Simulation summary

Compound, Space group, Case, observed, Theory, Result
zinc blende ZnS, F-43m, -, bulk modulus 77.1 GPa (cubic), PBEsol, incompressibility 80 GPa
zinc blende ZnSe, -, +0.75% biaxial strain in the (001) plane, "unstrained ZnSe (F-43m): shear modulus 29.1 GPa, Young's modulus 70.9 GPa, Poisson's ratio 0.28 (polycrystal, CVD); unstrained ZnSe (zincblende, F-43m): hole mass 0.6 m_e", PBEsol, harmonic average of the effective mass of holes over crystal directions 0.212 m_0; isotropic shear modulus μ (Hill approximation) 28.68 GPa; E_VRH 74.89 GPa; strain energy Es 0.390 meV atom⁻¹; ν (Hill average) 0.305
3C-SiC, -, -, volume 10.35 Å³/atom (diffraction), PBEsol, V/N 10 A^3/atom
TiSiSe, P4/nmm, on the lattice of HfSiSe, -, PBEsol, average distance from each atom to its closest neighbor 2.646 Å; avg. NN distance at the Ti site (9 neighbors) 2.765 Å